Computed values

HSE06 hybrid DFT predicts that the (010) surface of α-SnS [Pnma] (8.0 Å film) has a computed band gap of 1.61 eV. As measured, bulk SnS (orthorhombic, Pnma) has a band gap of 1.08 eV (single crystal, 300 K, indirect, optical absorption).
SCAN predicts that GaAl5In2As8 [Imm2] has a computed band gap of 1.00 eV.
HSE06 hybrid DFT gives SiGe [Imm2] a computed band gap of 1.03 eV. As measured, Si0.5Ge0.5 (alloy, amorphous) has an optical gap of 1.45 eV (film, hydrogenated a-Si,Ge:H, about 50 at.% Ge, glow discharge, Tauc plot).
HSE06 hybrid DFT predicts that the (001) surface of alpha-cristobalite-like carbon dioxide [P41212] (film thickness 5.6 Å) has a computed band gap of 7.51 eV.
HSEsol gives the (110) surface of Li3Sb (trilithium antimonide) [Fm-3m] (film thickness 4.6 Å) a computed band gap of 1.14 eV. As measured, bulk Li3Sb (β, Fm-3m) has a band gap of 1.25 eV.
HSE06@PBE gives the (11-20) surface of AlBN2 [P3m1] (8.6 Å film) a computed band gap of 3.89 eV.
HSE06 hybrid DFT gives the (11-20) surface of B2AsSb [R3m] (3.5 Å film) a computed band gap of 1.83 eV.
PBE0@PBE gives In2Ba4S5Te2 [P4/mbm] a computed band gap of 3.53 eV.
revPBE gives Hf3GeSi2N8 [Pm] a computed band gap of 2.15 eV.
PBE+D3(BJ) predicts that an atomically thin sheet of IrAsI [P3m1] (1 layer thick) has a computed band gap of 0.00 eV.
HSE06 hybrid DFT predicts that Sn2S3Se [P21/m] has a computed band gap of 1.55 eV.
DFT (PBEsol) predicts that PdSi (palladium monosilicide) [Pmmn] has a computed band gap of 0.00 eV. In the lab, PdSi (B31, Pnma) shows a band gap of 0 eV (a metal, no gap).
HSE06@PBE gives Al2In3As5 [Imm2] a computed band gap of 1.08 eV.
HSE06 hybrid DFT gives Al3Ga4InSb4As4 [Pm] a computed band gap of 0.80 eV.
HSE06@PBE gives a sheet of WTeS [C2/m] (2 layers) a computed band gap of 1.41 eV.
DFT (PBE) gives B1 lead monoselenide a computed band gap of 0.26 eV. When it is measured, the band gap is 0.26 eV (halite, 298 K).
DFT (PBE) gives the (001) surface of lacunar spinel GaV4S8 [F-43m] (film thickness 4.9 Å) a computed band gap of 0.15 eV. Measurements on bulk GaV4S8 (F-43m) find a band gap of 0.2 eV (single crystal, 300 K, extrapolation of the optical conductivity edge).
DFT (PBE) gives the (001) surface of CoIrSi2 [P21] (film thickness 13.7 Å) a computed band gap of 0.00 eV.
HSE06@PBE gives the (010) surface of Ga2AsP [Cm] (film thickness 17.6 Å) a computed band gap of 1.81 eV. As measured, bulk Ga2AsP (alloy, F-43m) has a band gap of 2.0 eV (300 K).
r2SCAN meta-GGA predicts that Zn3MgO4 [P3m1] has a computed band gap of 1.66 eV. Experiment gives Mg0.25Zn0.75O (alloy, wurtzite, P63mc) a band gap of 3.8 eV (film, 300 K, optical absorption).
DFT-LDA gives an atomically thin sheet of MnCdCl4 [C2/m] (2 layers thick) a computed band gap of 1.58 eV.
r2SCAN+rVV10 predicts that the (110) surface of Al2LiNaSe4 [C2221] (film thickness 13.2 Å) has a computed band gap of 2.92 eV.
HSE06@PBE predicts that an atomically thin sheet of β-indium(II) selenide (3 layers thick) has a computed band gap of 1.38 eV. When bulk InSe (P63/mmc) is measured, the band gap is 1.34 eV (12 K, photoluminescence).
HSE06@PBE predicts that the (110) surface of diamond (carbon) (H-capped slab of thickness 7.5 Å) has a computed band gap of 2.95 eV. In the lab, bulk C (diamond, Fd-3m) shows a band gap of 5.4 eV (298 K).
r2SCANh gives In2Al2Sb3As [Cmm2] a computed band gap of 1.06 eV.
HSE06@PBE predicts that Ga8AlInAs10 [P-4] has a computed band gap of 1.17 eV.
DFT (PBE) gives the (100) surface of RhNiAs [P4/nmm] (7.1 Å film) a computed band gap of 0.00 eV.
DFT (PBE) predicts that the (100) surface of Cu2Ni [Immm] (film thickness 6.2 Å) has a computed band gap of 0.00 eV.
r2SCAN meta-GGA predicts that Mn2IrPt [C2/m] (remark: not the ground state) has a computed band gap of 0.00 eV.
HSE06@PBE gives an atomically thin sheet of Ga6Te3SeS2 a computed band gap of 1.75 eV.
DFT (PBEsol) predicts that Al6P4SbAs [Cm] has a computed band gap of 0.99 eV.
PBE0@PBE gives a sheet of BN [Fmm2] (2 layers) a computed band gap of 6.20 eV. Measurements on BN (hexagonal, P63/mmc) find a band gap of 5.9 eV (monolayer, 298 K, approximate value).